Task: estimate the AM05 result for iron on the cobalt site (Fe_{Co}) in tetragonal Y2Ru3CoSi4 (space group P-4m2) (substitution level 1/4).
Answer: density of electronic states g(E) within roughly 0.4 eV on either side of the Fermi level 0.522 states/eV per atom

Q: What does DFT (r2SCAN) give for magnesium on the titanium site (Mg_{Ti}) (13-fold site) in tetragonal ordered Zr0.5Ti1.5Ru (space group P4/mmm) (substitution level 1/12)?
A: The lattice constant a is 3.087 angstrom, the unit-cell edge length c is 10.28 angstrom, the average distance from the impurity site to the 13 nearest atoms is 2.958 angstrom and the relative variation of the volume per atom is 1.087 %.

Q: What does SevenNet-0 (machine-learned potential) give for monoclinic Sc2Al3Si2 (space group C2/m)?
A: The formation energy per atom is -0.50 eV atom⁻¹.

Task: estimate the AM05 result for a (0001)-oriented surface of hexagonal VPt3 (space group P6_3/mmc) (d_slab = 6.7 Å).
Answer: magnetic moment 0.13 Bohr magnetons per atom

Q: What does HSE12 give for Mg3Te2Se (space group Immm)?
A: The v_t (polycrystal) is 2.800 km s⁻¹ and the θ_D^el is 319.5 K.

Q: What does DFT-PBEsol give for neutral antisite phosphorus on the ruthenium sublattice (P_{Ru}) in tetragonal SrRu2SiP (space group I4mm) (pure-element reservoirs, 25-atom supercell)?
A: The defect formation enthalpy ΔH_f is 2.23 eV.

Q: What does HISS give for a (001)-oriented surface of monoclinic Mg4Co (space group C2/c) (d_slab = 11.7 Å) (remark: doubtful)?
A: The workfunction is 3.36 eV.

Q: What does hybrid DFT (HSE06) give for a (100)-oriented surface of orthorhombic La3B2N4 (space group Immm) (d_slab = 5.4 Å) (remark: doubtful: the cells may differ in a second way, such as a distortion that only some of them made, so their differences needn't come from the stated change)?
A: The workfunction is 3.12 eV.

Task: estimate the HISS result for a (110)-oriented surface of cubic NH4At (space group P-43m) (d_slab = 12.3 Å).
Answer: calculated minimum vertical band gap 3.555 eV

Task: estimate the SevenNet-0 (machine-learned potential) result for monoclinic ZnO (space group Cm).
Answer: V/N 12.4 A^3/atom
Experimentally, ZnO (P63mc) has a volume of 11.90 Å³/atom (293 K, diffraction).

Q: What does vdW-DF give for a neutral Co-on-Te antisite in CoTeBr (space group C2/m) (36-atom cell)?
A: The total spin moment m_s of the cell is 4.98 Bohr magnetons and the maximum local spin moment is 2.213 Bohr magnetons.

Task: estimate the DFT (r2SCAN) result for neutral antisite yttrium on the tungsten sublattice (Y_{W}) in rhombohedral YWN3 (space group R3c) (40-atom host supercell).
Answer: calculated widest band gap in the vicinity of the Fermi level 1.257 eV and calculated gap between the highest occupied and lowest unoccupied levels 0.154 eV

Q: What does DFT (r2SCAN) give for a neutral missing aluminum atom (V_{Al}) (9-fold site) in tetragonal BaAuAl6 (space group P4/mmm) (32-atom host supercell)?
A: The density of electronic states g(E) within roughly 0.4 eV on either side of the Fermi level is 0.271 states/eV per atom.

Task: estimate the hybrid DFT (HSE06) result for phosphorus on the carbon site (P_{C}) in tetragonal Al4CN2O (space group I-42m) (substitution level 1/5).
Answer: calculated gap between the highest occupied and lowest unoccupied levels 0.000 eV

Task: estimate the revTPSS result for a (010)-oriented surface of monoclinic Cs2HOCl (space group P2_1/m) (d_slab = 9.3 Å).
Answer: EA 1.08 eV

Q: What does mBEEF give for a (001)-oriented surface of monoclinic FrCdI3 (space group C2/m) (d_slab = 18.2 Å)?
A: The calculated VBM–CBM gap is 3.68 eV.

Task: estimate the hybrid DFT (HSE06) result for tetragonal Al2Te3 (space group I4_1md).
Answer: D_calc 4.049 g cm⁻³, nearest-neighbor distance averaged over all atoms 2.601 angstrom, lattice constant a 7.735 angstrom, unit-cell edge length c 11.98 angstrom and mean separation ⟨d⟩ between tellurium and its 2 closest neighbors 2.629 angstrom
When Al2Te3 (hexagonal, P63mc) is measured, the density is 4.5 g/cm³.

Task: estimate the MACE-MPA-0 (machine-learned potential) result for copper on the manganese site (Cu_{Mn}) in cubic MnIr2Ga (space group Fm-3m) (substitution level 1/8).
Answer: substitutional energy 0.71 eV

Q: What does DFT-PBEsol give for K2Ni4Te3Se (space group Amm2)?
A: The density of electronic states g(E) within roughly 0.4 eV on either side of the Fermi level is 0.863 states/eV per atom and the highest Gamma-point phonon wavenumber of the calculated cell is 237.5 cm-1.

Task: estimate the DFT (r2SCAN) result for cadmium on the sodium site (Cd_{Na}) in tetragonal NaAcPb2S4 (space group I4/mmm) (substitution level 1/4).
Answer: lattice constant a 5.988 angstrom, unit-cell edge length c 11.95 angstrom, average distance from the impurity site to the 6 nearest atoms 2.876 angstrom and relative variation of the volume per atom -0.191 %

Task: estimate the hybrid DFT (HSE06) result for a (100)-oriented surface of tetragonal ordered CdSe0.6Te0.4 (space group I-4m2) (d_slab = 8.8 Å).
Answer: ionization potential 5.92 eV

Q: What does PET-OMat-S (machine-learned potential) give for monoclinic CoPd2Se4 (space group C2/m)?
A: The bulk modulus is 91 GPa.

Task: estimate the DFT (r2SCAN) result for kesterite Cu2ZnSnS4.
Answer: lattice constant a 5.415 angstrom and unit-cell edge length c 10.81 angstrom
In experiments on it, a = 5.436 Å (tetragonal).

Task: estimate the HSEsol result for zirconium on the scandium site (Zr_{Sc}) (next to 1 Co and 7 Ir) in trigonal Sc3Ir2Co (space group P-3m1) (16.7% Zr-doped).
Answer: density of electronic states g(E) within roughly 0.4 eV on either side of the Fermi level 0.248 states/eV per atom, total spin moment m_s of the cell 1.553 Bohr magnetons and maximum local spin moment 1.647 Bohr magnetons

Task: estimate the r2SCAN-L result for rhombohedral Pd3Pt3Pb14 (space group R3m).
Answer: density of electronic states g(E) within roughly 0.4 eV on either side of the Fermi level 0.505 states/eV per atom

Q: What does LDA+U give for lead on the aluminum site (Pb_{Al}) in tetragonal AgZn2AlO4 (space group I-42m) (substitution level 1/4) (remark: doubtful)?
A: The total spin moment m_s of the cell is 0.001 Bohr magnetons and the maximum local spin moment is 0.000 Bohr magnetons.

Q: What does EAM (force field) give for a (100)-oriented surface of monoclinic CoAg3Cu2 (space group C2/m) (d_slab = 4.1 Å)?
A: The γ_surf is 1.32 J/m2.

Task: estimate the HISS+SOC result for a (110)-oriented surface of orthorhombic In3P2Sb (space group Cmc2_1) (d_slab = 12.7 Å) (remark: doubtful: it includes the strain energy of another functional's geometry).
Answer: γ_surf 0.52 J/m2

Q: What does r2SCAN+rVV10+SOC give for Sr substituting for Ce in CeNi2Al3 (space group P6/mmm) (1 in 6) (remark: doubtful: it includes the strain energy of another functional's geometry)?
A: The substitutional energy is 1.44 eV.

Q: What does DFT-PBEsol give for a neutral missing vanadium atom (Va_{V}) in monoclinic Al2V2O7 (space group C2/c) (44-atom host supercell)?
A: The total spin moment m_s of the cell is 3 Bohr magnetons and the maximum local spin moment is 0.615 Bohr magnetons.

Task: estimate the DFT (r2SCAN) result for zinc on the nickel site (Zn_{Ni}) in monoclinic Hf3Co7Ni2 (space group C2/m) (substitution level 1/6).
Answer: lattice constant a 8.197 angstrom, b-axis lattice constant 4.732 angstrom, unit-cell edge length c 8.573 angstrom, average distance from the impurity site to the 6 nearest atoms 2.461 angstrom and relative variation of the volume per atom 0.642 %

Task: estimate the hybrid DFT (HSE06) result for MgAg2SiTe3S (space group Cm).
Answer: calculated VBM–CBM gap 1.44 eV